Calculated properties

| Formula | Symmetry | Case | Theory | Result | measured |
|---|---|---|---|---|---|
| monoclinic ordered Sn0.5Ge0.5Te | #6 | - | HSE | calculated least direct gap 0.26 eV; calculated band gap with spin-orbit coupling 0.13 eV | - |
| NaGaP | C2/m | - | r2SCAN+rVV10 | bulk modulus 45 GPa | - |
| cubic GaOTi3 | #221 | - | r²SCAN | largest atomic moment 0.56 μB; magnetisation 0.47 T; size of the spin polarisation at Fermi level 21 %; lead of parallel spins over the best other order 7 meV per magnetic atom | - |
| Fe7Ni5 | Cmmm | - | r²SCAN | density 8.31 g/cm³; energy above competing phases 55 meV/atom; cohesive energy 4.69 eV/atom; states at Fermi level 0.68 per eV per atom | - |
| cubic ZnZr(210) surface | #221 | - | LDA | work function 4.18 eV | - |
| vacancy-ordered double perovskite rubidium hexabromostannate | #225 | - | r²SCAN | bulk modulus 13 GPa | bulk modulus = 13.3 GPa (Brillouin scattering / ultrasonics) |
| tetragonal B8CrRh18Zn10 | #127 | - | r²SCAN | volume 12.1 Å³/atom | - |
| La2NbO5 | C2/m | - | HSE | calculated band gap 1.67 eV | - |
| trigonal Bi2Cl3Cs3I6(0001) surface | #164 | - | r2SCAN+rVV10 | surface energy 0.11 J/m2 | - |
| 1:2 ordered perovskite barium magnesium tantalate | - | - | r²SCAN | hole self-trapping energy 0.50 eV; depth of the self-trapped hole's level 1.68 eV; depth of the level of a hole self-trapped on O 1.68 eV | - |
| GdPtGa2 | Cmcm | - | r²SCAN | density 10.97 g/cm³; energy above competing phases -20 meV/atom; cohesive energy 4.82 eV/atom; states at Fermi level 0.35 per eV per atom | - |
| cubic Mo3Ni(110) surface | #223 | no spin | r²SCAN | work function 4.34 eV | - |
| orthorhombic Hf6NZr3 | #36 | - | r2SCAN+rVV10 | bulk modulus 119 GPa | - |
| tetragonal Al4Ni15Ti | #123 | - | r²SCAN | shear modulus 104 GPa; Young's modulus 266 GPa | - |
| orthorhombic AgGaSeTe | #24 | - | r2SCAN+rVV10 | density 5.86 g/cm³; energy above competing phases 15 meV/atom; cohesive energy 3.25 eV/atom | - |
| LaCoN3 | P21/m | - | r²SCAN | largest atomic moment 1.18 μB; magnetisation 0.00 T; size of the spin polarisation at Fermi level 0.00 %; lead of parallel spins over the best other order -110 meV per magnetic atom | - |
| NiV2O6 | C2/c | (110) surface | r2SCAN+U+rVV10 | surface energy 0.55 J/m2 | - |
| 1T-niobium disulphide | - | - | r²SCAN | formation energy -1.17 eV/atom | NbS2 (phase not stated): formation enthalpy = -356 kJ/mol, or -1.23 eV/atom (298.15 K) |
| Nb2RhGa3 | P63/mmc | - | r²SCAN | shear modulus 90 GPa; Young's modulus 232 GPa | - |
| α-gallium orthophosphate | #152 | - | r2SCAN+rVV10 | shear modulus 29 GPa; Young's modulus 72 GPa | - |
| tetragonal Ca2Ge7O16 | #117 | substitutional Sb on the Ge site | r2SCAN, against HSE06's band edges | defect's donor level, below the conduction-band bottom 1.33 eV; defect's acceptor level, above the valence-band top 3.73 eV; defect's deepest level, from the nearer band edge 1.33 eV | - |
| orthorhombic GaS4Sc6 | #63 | - | r2SCAN+rVV10 | density 3.78 g/cm³; energy above competing phases -6 meV/atom; cohesive energy 5.43 eV/atom; states at Fermi level 0.52 per eV per atom | - |
| Li7W5O16 | P-1 | - | r2SCAN+U | bulk modulus 76 GPa | - |
| orthorhombic BaCuLaTe3(011) surface | #63 | - | r2SCAN+rVV10 | surface energy 0.50 J/m2 | - |